Lattice constant a, by material and method

EuSe (Fm-3m)
- calculated, PBEsol: 5.961 Å
- expt.: 6.192 Å (B1)

beta-cristobalite AlPO4
- calculated, HSE06: 7.474 Å
- expt.: 7.21 Å (high-cristobalite, high-temperature form)

CaPd2Si2 (I4/mmm)
- calculated, r²SCAN: 4.195 Å
- calculated, PBE: 4.224 Å
- calculated, PBEsol: 4.161 Å
- expt.: 4.22 Å

U3Pd3Sb4 (I-43d)
- calculated, PBEsol: 9.586 Å
- expt.: 9.684 Å

Rh2CoSb (I4/mmm)
- calculated, PBEsol: 3.95 Å
- calculated, r²SCAN: 4.026 Å
- expt.: 5.71 Å (tetragonally distorted Heusler, axis of the distorted Heusler cell)

double perovskite Ba2MnReO6
- calculated, PBE+U: 8.259 Å
- expt.: 8.181 Å
- expt.: 8.166 Å (ordered perovskite, neutron powder diffraction)
- expt.: 8.187 Å (rock-salt-ordered double perovskite)

Ta2Co (I4/mcm)
- calculated, PBEsol: 6.059 Å
- calculated, r²SCAN: 6.08 Å
- calculated, PBE: 6.126 Å
- expt.: 6.116 Å (diffraction)

CsCl-type YAg
- calculated, PBE: 3.644 Å
- calculated, LDA: 3.539 Å
- calculated, PBE0: 3.644 Å
- expt.: 3.61 Å (diffraction)
- expt.: 3.62 Å (CsCl type, 298 K)
- expt.: 3.619 Å (300 K)

Tb2PtAl6Si4 (R-3m)
- calculated, PBEsol: 4.129 Å
- expt.: 4.155 Å (293 K, diffraction)

hexagonal Ni3Sn
- calculated, PBE: 5.312 Å
- calculated, r²SCAN: 5.249 Å
- calculated, PBEsol: 5.231 Å
- expt.: 5.29 Å (Ni3Sn type, low-temperature form)
- expt.: 5.286 Å (DO19 (r))
- expt.: 5.298 Å (Mg3Cd type, LT, annealed at 700 °C, in Ni-P-Sn multiphase sample, XRD)

Cr2TeO6 (P42/mnm)
- calculated, PBE+U: 4.63 Å
- calculated, HSE06: 4.542 Å
- expt.: 4.546 Å (diffraction)
- expt.: 4.545 Å (4 K, neutron powder diffraction)

CsNO3 (P31)
- calculated, PBE0: 11.07 Å
- calculated, PBE: 11.21 Å
- calculated, PBEsol: 10.83 Å
- expt.: 10.902 Å (diffraction)
- expt.: 10.95 Å (diffraction)

BaHgSn (P63/mmc)
- calculated, r²SCAN: 4.949 Å
- expt.: 4.862 Å (diffraction)

D019 Mn3Ga (P63/mmc)
- calculated, r²SCAN: 5.472 Å
- expt.: 5.401 Å (powder, X-ray diffraction)
- expt.: 5.391 Å
- expt.: 5.4 Å (hexagonal DO19)

DyTi2Ga4 (I4/mmm)
- calculated, PBEsol: 6.677 Å
- expt.: 6.717 Å (YbMo2Al4 type)

LaPtGe (I41md)
- calculated, r²SCAN: 4.29 Å
- calculated, PBEsol: 4.245 Å
- calculated, PBE: 4.303 Å
- expt.: 4.266 Å (powder XRD)
- expt.: 4.266 Å (tetragonal LaPtSi-type, ordered ternary variant of alpha-ThSi2, 300 K, powder XRD)
- expt.: 4.265 Å (tetragonal, non-centrosymmetric ordered alpha-ThSi2 type, 300 K, synchrotron powder XRD)